We ran optB88-vdW on ZrMo5 [Cmmm, no. 65] and found that its calculated E_g is 0.00 eV.
When Al3NPAs [P3m1, no. 156] (at p = 4 GPa) is calculated with HSE06 hybrid DFT, the calculated E_g is 0.22 eV.
We ran HISS on Lu2AsBi [R-3m, no. 166] and found that its calculated E_g is 0.00 eV.
When Sr2Zn4AlInSi2 [C2, no. 5] is calculated with HSE06 hybrid DFT, the calculated E_g is 0.00 eV.
When GaAlWO6 [P-31c] (on the lattice of InAlWO6) is calculated with HSE06 hybrid DFT, the calculated E_g is 3.52 eV.
We ran r2SCANh on GaB2P2Sb [P3m1, no. 156] and found that its calculated E_g is 0.92 eV.
We ran r2SCAN meta-GGA on TiCuZnIn [Pmmm, no. 47] and found that its calculated E_g is 0.00 eV.
We ran SCAN on HfWS2Te2 [P-6m2, no. 187] and found that its calculated E_g is 0.00 eV.
In experiments on Cu2MgSiS4 (Pmn21), the optical gap is 3.2 eV (at an unstated temperature, by diffuse reflectance). When Cu2MgSiS4 [I-42m] is calculated with SCAN, the calculated E_g is 2.09 eV.
We ran M06-SX on MgAsSe2Br [C2/m, no. 12] and found that its calculated E_g is 2.14 eV.
We ran mTASK on SnGeSTe [R3m, no. 160] ((0001)-plane biaxial strain: +1.6%) and found that its calculated E_g is 0.48 eV.
When Al3As2N [Cmc21, no. 36] is calculated with HSE06 hybrid DFT, the calculated E_g is 2.29 eV.